Simulation summary

crystal; space group; experiment; method; result
Ba2Ag3Sn5; P-4m2; -; r²SCAN; "ħω_p (intraband, unscreened) 3.82 eV; minimum unscreened plasma energy over polarizations 2.14 eV; position of the lowest plasmon resonance 10.38 eV; plasmonic figure of merit −ε′/ε″ at 633 nm 0.09; fraction of incident sunlight absorbed by an opaque specimen 40 %; luminous transmittance T_lum for a 10 nm thin film 21 %"
Tl2K2Te2S; C2/m, #12; -; r²SCAN+rVV10; heat of formation -0.71 eV per atom
Rh2YGe2; I4/mmm, #139; volume 17.18 Å³/atom (diffraction); r²SCAN; volume 17.4 Å³/atom
Ta2Ni3Pd4; C2/m; -; r²SCAN; "real permittivity ε′ at 633 nm 8.7; imaginary dielectric function ε_2(633 nm) 28"
Pd2YLaAs2; P-3m1, #164; -; r²SCAN; "As-site V_zz -6.66 ×10²¹ V/m²; quadrupole asymmetry parameter for arsenic 0.00; As NQCC (absolute value) 50.1 MHz; position of the highest-frequency peak in the arsenic NQR spectrum 25.1 MHz"
SnHgLi2Se4; I-42m, #121; -; r²SCAN+rVV10; electron effective mass m* 0.17 mₑ
ordered In0.5Al0.5F3; C2/m, #12; -; HSE; "computed smallest direct gap 7.41 eV; computed E_gap with SO coupling 7.32 eV"
Zn3PtY; Cmcm, #63; -; r²SCAN; "L* 85; a* value 0.00; CIELAB b* (+ yellow, − blue) 19; CIE 1976 a,b chroma 19"